First-principles data

rMS-RPBEl predicts that PbSiC₃ (R3m) (using the GeSiC₃ cell parameters) has a theoretical band gap of 0.00 eV. N12 predicts that Ru3Cu2Si5 (R-3m) (remark: doubtful: it includes the strain energy of another functional's geometry) has a formation energy of -0.37 eV per atom. PET-OMat-S (machine-learned potential) predicts that Cu2ZnSnS4 (I-42m) has a volume of 20.3 Å³ per atom. Experimentally, Cu2ZnSnS4 (I-4) has a volume of 20.02 Å³/atom (293 K, diffraction). OFR2 predicts that bcc elemental silver (uniaxial strain ∥ [001]: +2.4%) has a volume of 16.8 Å³ per atom. In experiments on unstrained Ag (Fm-3m), the volume is 17.06 Å³/atom (diffraction).